Calculated properties

Crystal & Space group & System & measured & Theory & Remark & Result \\
\hline
Ca₂SiS₄ & P2₁ & - & - & DFT-r2SCAN & - & mean electron effective mass 0.74 electron masses \\
AlAu₄La₂Ge₃ & P4̄m2 & - & - & DFT-r2SCAN & - & states at the Fermi level per eV per atom of its element (La 5d) 0.49; states at the Fermi level per eV per atom of its element (La 4f) 0.11; states at the Fermi level per eV per atom of its element (Au 5d) 0.095; states at the Fermi level per eV per atom of its element (Al 3p) 0.28; states at the Fermi level per eV per atom of its element (Ge 4s) 0.045; states at the Fermi level per eV per atom of its element (Ge 4p) 0.31 \\
AlPt₂Ba & Pmmn & - & - & DFT-r2SCAN & - & plasma frequency 4.34 eV; rms Fermi velocity 6.92 ×10⁵ m/s; resistivity times mean free path 19.4 ×10⁻¹⁶ Ω m²; lowest plasma frequency 1.61 eV; highest plasma frequency 5.29 eV; resistivity times mean free path along best axis 12.6 ×10⁻¹⁶ Ω m² \\
Sr₃Li₄As₄ & Immm & - & - & DFT-r2SCAN & - & volume 21.6 Å³ per atom \\
SnLa₂Br₈ & C2/m & - & - & r²SCAN+rVV10 & - & field gradient Vzz (La) -6.26 ×10²¹ V/m²; field gradient's asymmetry (La) 0.46; quadrupole coupling size (La) 31.2 MHz; highest NQR line (La) 6.54 MHz; field gradient Vzz (Sn) 6.13 ×10²¹ V/m²; field gradient's asymmetry (Sn) 0.17 \\
Lu2HgS4 & Fd-3m & - & - & DFT-r2SCAN & - & mean electron effective mass 0.14 electron masses \\
GaNd₃O₆ & Cmc2₁ & - & - & DFT-r2SCAN & - & electrons per atom (filled shells, Nd 5d) 1.2; band centre from the valence band top (filled shells, Nd 5d) -2.05 eV; electrons per atom (filled shells, Ga 4s) 0.6; band centre from the valence band top (filled shells, Ga 4s) -5.14 eV; electrons per atom (filled shells, Ga 4p) 0.8; band centre from the valence band top (filled shells, Ga 4p) -2.80 eV \\
Sc7Cl10 & C2/m & - & - & DFT-r2SCAN & - & bulk modulus 19 GPa \\
Ca₂SiO₄ & P2₁/m & - & - & DFT-r2SCAN & - & electron density of states mass 0.57 m_e; effective density of conduction states at 300 K 1.1e+19 per cm³; distance to the next conduction band 1.16 eV; hole mass 2.9 m_e; hole density of states mass 6.0 m_e; effective density of valence states at 300 K 3.7e+20 per cm³ \\
HfPdBaSe₃ & Cmcm & - & - & DFT-r2SCAN & - & mean Bader charge (Ba) 1.42 e; mean Bader charge (Pd) -0.22 e; mean Bader charge (Hf) 2.06 e; mean Bader charge (Se) -1.08 e \\
ordered Hf₀.₅Ti₀.₅S₂ & P2/m & - & - & r²SCAN+rVV10 & - & elastic constant (C46) -3.1 GPa \\
NiMgSi₂O₆ & C2/c & - & - & r²SCAN+U & - & field gradient Vzz (Mg) -2.60 ×10²¹ V/m²; field gradient's asymmetry (Mg) 0.11; quadrupole coupling size (Mg) 12.5 MHz; highest NQR line (Mg) 3.75 MHz; field gradient Vzz (Ni) -1.49 ×10²¹ V/m²; field gradient's asymmetry (Ni) 0.24 \\
beta-HfNI & - & - & - & r²SCAN+rVV10 & - & electron density of states mass 3.0 m_e; effective density of conduction states at 300 K 1.3e+20 per cm³; distance to the next conduction band 1.34 eV; hole mass 0.81 m_e; hole density of states mass 1.5 m_e; effective density of valence states at 300 K 4.8e+19 per cm³ \\
Gd₂H₂Br₃Cl & P3m1 & - & - & r²SCAN+rVV10 & - & mean Bader charge (Gd) 1.93 e; mean Bader charge (H) -0.60 e; mean Bader charge (Br) -0.65 e; mean Bader charge (Cl) -0.71 e \\
Cu₂CsGeF₈ & C2/m & - & - & DFT-r2SCAN & - & energy above hull 104 meV/atom; cohesive energy 3.88 eV/atom; density 4.48 g/cm³ \\
InVO₈Se₂ & Pm & - & - & GW (G0W0@r²SCAN) & - & calculated least direct gap 3.75 eV; quasiparticle weight at valence top 0.71; quasiparticle weight at conduction bottom 0.71; calculated band gap with spin-orbit coupling 3.75 eV; calculated least direct gap with spin-orbit coupling 3.75 eV \\
Cs3Ag3Sb2 & R-3m & - & - & r²SCAN+rVV10 & - & electrons per atom (filled shells, Sb 5p) 4.4; band centre from the valence band top (filled shells, Sb 5p) -1.05 eV \\
beta-Se₂Br₂ & - & - & - & r²SCAN+rVV10 & - & distance to the next valence band 0.00 eV \\
Bi₂Au₉La & R3̄m & - & - & DFT-r2SCAN & metallic, and in good metals electrons carry most of the heat & bulk over shear modulus 5.53; longitudinal sound speed 3.04 km/s; transverse sound speed 1.16 km/s; mean sound speed 1.31 km/s; Debye temperature 141 K; minimum lattice thermal conductivity 0.39 W/(m K) \\
MnCa₄N₄ & P1̄ & - & - & DFT-r2SCAN & - & elastic constant (C45) -13.8 GPa; elastic constant (C46) 1.5 GPa; elastic constant (C56) -2.3 GPa \\
La6As3TeS2 & C2/m & - & - & r²SCAN+rVV10 & - & states at the Fermi level 0.39 per eV per atom \\
C₁₆H₁₄I₂N₂ & P2₁/c & - & - & r²SCAN+rVV10 shifted to the HSE06 gap & - & onset of direct absorption at 1 per μm 4.00 eV; calculated onset above band gap 0.11 eV; onset of direct absorption at 10 per μm 4.05 eV; direct absorption at 589 nm 0.00 per μm; efficiency of an ideal solar cell 0.5 μm thick by direct absorption 0.0 % \\
InY₂La & P4/mmm & - & - & DFT-r2SCAN & - & mean interband ε2 from 800 to 2500 nm 27 \\
ZrNiTeO₆ & P3̄1c & - & - & r²SCAN+U & - & electrons per atom (filled shells, Ni 3d) 8.2; band centre from the valence band top (filled shells, Ni 3d) -2.71 eV; electrons per atom (filled shells, Zr 4d) 1.7; band centre from the valence band top (filled shells, Zr 4d) -3.30 eV; electrons per atom (filled shells, Te 5s) 0.7; band centre from the valence band top (filled shells, Te 5s) -9.39 eV \\
ordered In₀.₅Ga₁.₅O₃ & Cm & - & In0.5Ga1.5O3 (alloy): band gap 4.55 eV (PLD film); In0.5Ga1.5O3 (alloy, monoclinic beta-Ga2O3 type (dominant), C2/m): band gap 4.55 eV (film) & GW (G0W0@r²SCAN) & - & calculated least direct gap 4.17 eV; quasiparticle weight at valence top 0.77; quasiparticle weight at conduction bottom 0.84; calculated band gap with spin-orbit coupling 3.89 eV; calculated least direct gap with spin-orbit coupling 4.17 eV \\
BiInAu & C2/m & - & - & r²SCAN+rVV10 & - & nearest neighbours (Au–In) 2.76 Å; nearest neighbours (Au–Bi) 2.94 Å \\
Bi₄Pt₂Ba₃ & C2/m & - & - & r²SCAN+rVV10 & - & electrons per atom (filled shells, Ba 5p) 6.0; band centre from the Fermi level (filled shells, Ba 5p) -13.88 eV; electrons per atom (filled shells, Pt 5d) 9.3; band centre from the Fermi level (filled shells, Pt 5d) -2.81 eV; electrons per atom (filled shells, Bi 6s) 1.8; band centre from the Fermi level (filled shells, Bi 6s) -11.06 eV \\
Pd₅LaAs₂ & Immm & - & - & DFT-r2SCAN & - & formation energy -0.71 eV per atom \\
Sn₇Zn₂Ca₃ & P2/m & 119Sn Mössbauer parameters & - & DFT-r2SCAN & - & mean isomer shift against CaSnO3 or SnO2 2.36 mm/s \\
Cr₃Ti₄P₆O₂₄ & P1̄ & - & - & DFT-HSE06 & - & calculated band gap 2.72 eV \\
ZnMn₄SiC₂ & P6̄m2 & - & - & DFT-r2SCAN & - & interband ε2 (0.5 eV) 70; interband ε2 (0.75 eV) 86; interband ε2 (1 eV) 44; interband ε2 (1.25 eV) 23; interband ε2 (1.5 eV) 24; interband ε2 (2 eV) 26 \\
CeTl₂S₃ & C2/m & - & - & r²SCAN+rVV10 & - & energy above hull 25 meV/atom; cohesive energy 4.30 eV/atom; density 6.50 g/cm³; formation energy with spin-orbit coupling -1.206 eV/atom \\